Calculated properties

monoclinic ordered MgS₀.₇₅Te₀.₂₅ (Pm, No. 6) by MACE-MPA-0 (machine-learned potential) → shear modulus (Hill average) 16.43 GPa, Young's modulus (Hill average) 44.16 GPa, highest zone-centre vibration of the computed cell 349.5 cm⁻¹, Poisson's ratio (Hill average) 0.344, longitudinal speed of sound in a polycrystal 5.175 km/s, transverse speed of sound in a polycrystal 2.523 km/s
gamma-dimagnesium silicate by rigid-ion Morse (force field) → shear modulus (Hill average) 98.74 GPa, Young's modulus (Hill average) 250.9 GPa, elastic constant C11 298.3 GPa, elastic constant C12 124.1 GPa, elastic constant C44 107.4 GPa, Poisson's ratio (Hill average) 0.271; vs experiment: shear modulus 120 GPa (ultrasonics), C11 327 GPa (ringwoodite (γ), single crystal, Brillouin scattering), C12 112 GPa (single crystal, Brillouin scattering), C44 126 GPa (γ, spinel type (ringwoodite)); Mg2SiO4 (forsterite, Pnma): Poisson's ratio 0.24; Mg2SiO4 (orthorhombic, Pnma): Young's modulus 201 GPa (polycrystal, 293 K)
rhombohedral ordered GeTe₀.₇₅Se₀.₂₅ (R3m, No. 160) by DFT-LDA → shear modulus (Hill average) 32.60 GPa, Young's modulus (Hill average) 78.98 GPa, elastic constant C11 106.7 GPa, elastic constant C12 23.11 GPa, elastic constant C13 28.65 GPa, elastic constant C33 54.22 GPa
tetragonal MgO₄PbSn₂ (I4mm, No. 107) by SevenNet-l3i5+D3(BJ) (machine-learned potential) → shear modulus (Hill average) 15.15 GPa, Young's modulus (Hill average) 39.39 GPa, elastic constant C11 144.3 GPa, elastic constant C12 1.70 GPa, elastic constant C13 8.86 GPa, elastic constant C33 31.50 GPa
orthorhombic Fe₂Mn (Fmmm, No. 69) by PET-OMat-S (machine-learned potential) → shear modulus (Hill average) 78.76 GPa, Young's modulus (Hill average) 204.4 GPa, Poisson's ratio (Hill average) 0.298, longitudinal speed of sound in a polycrystal 5.770 km/s, transverse speed of sound in a polycrystal 3.097 km/s, elastic Debye temperature 459.8 K
ZnHg3Te4 (P-43m) by MACE-MPA-0 (machine-learned potential) → shear modulus (Hill average) 14.90 GPa, Young's modulus (Hill average) 39.34 GPa, energy of mixing from HgTe and ZnTe in the F-43m structure 8.600 meV/atom, Poisson's ratio (Hill average) 0.320, longitudinal speed of sound in a polycrystal 2.845 km/s, transverse speed of sound in a polycrystal 1.464 km/s
orthorhombic Fe₂MnNi₃ (Pmmm, No. 47) by PET-OMat-S (machine-learned potential) → shear modulus (Hill average) 62.57 GPa, Young's modulus (Hill average) 154.5 GPa
Si2GeC (I212121) by GFN1-xTB (tight binding) → shear modulus (Hill average) 61.64 GPa, Young's modulus (Hill average) 157.4 GPa, energy of mixing from Si3Ge and GeC3 in the P-4m2 structure 9.482 meV/atom
Ga4Sb3As (P-43m) by MACE-MPA-0 (machine-learned potential) → shear modulus (Hill average) 26.32 GPa, Young's modulus (Hill average) 67.10 GPa, energy of mixing from GaSb and GaAs in the F-43m structure 15.70 meV/atom, Poisson's ratio (Hill average) 0.275, Vickers hardness (empirical estimate) 3.974 GPa, longitudinal speed of sound in a polycrystal 4.007 km/s
WMoSi4 (Cmmm) by PET-OMAD-S (machine-learned potential) → shear modulus (Hill average) 164.1 GPa, Young's modulus (Hill average) 390.3 GPa, Poisson's ratio (Hill average) 0.189, longitudinal speed of sound in a polycrystal 7.250 km/s, transverse speed of sound in a polycrystal 4.489 km/s, elastic Debye temperature 621.6 K
tetragonal GeLuNbO₈Si (I4̄m2, No. 119) by SevenNet-l3i5 (machine-learned potential) → shear modulus (Hill average) 85.69 GPa, Young's modulus (Hill average) 225.6 GPa, elastic constant C11 356.9 GPa, elastic constant C12 88.82 GPa, elastic constant C13 137.4 GPa, elastic constant C33 415.3 GPa
tetragonal BaCaO₈W₂ (I4̄, No. 82) by DFT (PBEsol) → shear modulus (Hill average) 26.49 GPa, Young's modulus (Hill average) 70.49 GPa, highest zone-centre vibration of the computed cell 919.5 cm⁻¹, energy of mixing from CaWO4 and BaWO4 in the I41/a structure 32.63 meV/atom, Poisson's ratio (Hill average) 0.331, longitudinal speed of sound in a polycrystal 4.059 km/s
ScIn2AlO6 (R3) by SevenNet-l3i5 (machine-learned potential) → shear modulus (Hill average) 76.78 GPa, Young's modulus (Hill average) 199.4 GPa, elastic constant C11 297.8 GPa, elastic constant C12 138.6 GPa, elastic constant C13 101.2 GPa, elastic constant C33 231.2 GPa
orthorhombic AuCuSn₈ (C222, No. 21) by PET-MAD-S 1.6 (machine-learned potential) → shear modulus (Hill average) 14.42 GPa, Young's modulus (Hill average) 39.73 GPa
rhombohedral AgCu₃O₂ (R3̄m, No. 166) by DFT (PBE) (remark: doubtful) → shear modulus (Hill average) 9.51 GPa, Young's modulus (Hill average) 27.28 GPa, elastic constant C11 92.07 GPa, elastic constant C12 56.08 GPa, elastic constant C13 64.45 GPa, elastic constant C33 77.24 GPa
monoclinic Cd₃HgSTe₃ (Cm, No. 8) by SevenNet-l3i5 (machine-learned potential) → shear modulus (Hill average) 11.70 GPa, Young's modulus (Hill average) 31.65 GPa, highest zone-centre vibration of the computed cell 215.6 cm⁻¹, energy of mixing from Cd3HgTe4 and Cd3HgS4 in the Cm structure 28.52 meV/atom, Poisson's ratio (Hill average) 0.352, longitudinal speed of sound in a polycrystal 2.965 km/s
tetragonal Fe₂PdPt (I4/mmm, No. 139) by PET-OMat-S (machine-learned potential) → shear modulus (Hill average) 126.3 GPa, Young's modulus (Hill average) 228.8 GPa, elastic constant C11 176.6 GPa, elastic constant C12 17.98 GPa, elastic constant C13 8.00 GPa, elastic constant C33 158.4 GPa
monoclinic Fe₃Ni₂Pt (C2/m, No. 12) by EAM (force field) → shear modulus (Hill average) 44.61 GPa, Young's modulus (Hill average) 123.0 GPa, highest zone-centre vibration of the computed cell 288.1 cm⁻¹, energy of mixing from NiFe and PtFe in the R-3m structure -28.25 meV/atom, Poisson's ratio (Hill average) 0.379, longitudinal speed of sound in a polycrystal 4.419 km/s
monoclinic Cd₆S₃SeTe₂ (Cm, No. 8) by PET-OMat-S (machine-learned potential) → shear modulus (Hill average) 14.53 GPa, Young's modulus (Hill average) 39.29 GPa, highest zone-centre vibration of the computed cell 258.3 cm⁻¹, energy of mixing from Cd6S5Se and Cd6Te5Se in the Cm structure 18.54 meV/atom
tetragonal Ca₂O₆RuTi (P4/mmm, No. 123) by MACE-MPA-0 (machine-learned potential) → shear modulus (Hill average) 68.54 GPa, Young's modulus (Hill average) 182.1 GPa, elastic constant C11 260.4 GPa, elastic constant C12 147.1 GPa, elastic constant C13 119.8 GPa, elastic constant C33 294.9 GPa
cubic argentous oxide by DFT (PBE) (remark: doubtful) → shear modulus (Hill average) 1.02 GPa, Young's modulus (Hill average) 3.06 GPa, elastic constant C11 72.48 GPa, elastic constant C12 69.18 GPa, elastic constant C44 0.74 GPa, Poisson's ratio (Hill average) 0.493
rock-salt silver monobromide by DFT (PBE) → shear modulus (Hill average) 8.62 GPa, Young's modulus (Hill average) 24.09 GPa, elastic constant C11 53.04 GPa, elastic constant C12 31.82 GPa, elastic constant C44 7.50 GPa, Poisson's ratio (Hill average) 0.397; vs experiment: shear modulus 8.8 GPa, Young's modulus 24.7 GPa, C11 56.3 GPa (rock-salt, single crystal, 300 K), C12 32.7 GPa (NaCl type, single crystal, 300 K), C44 7.28 GPa (rock salt, single crystal), Poisson's ratio 0.399
gamma-copper monobromide by AM05 → shear modulus (Hill average) 11.12 GPa, Young's modulus (Hill average) 31.01 GPa, elastic constant C11 56.85 GPa, elastic constant C12 44.55 GPa, elastic constant C44 16.53 GPa, Poisson's ratio (Hill average) 0.394; vs experiment: C11 43.5 GPa, C12 34.9 GPa, C44 14.7 GPa
rhombohedral Au₂Ni₃ (R3̄m, No. 166) by EAM (force field) → shear modulus (Hill average) 35.47 GPa, Young's modulus (Hill average) 97.74 GPa, elastic constant C11 192.2 GPa, elastic constant C12 109.6 GPa, elastic constant C13 99.53 GPa, elastic constant C33 199.5 GPa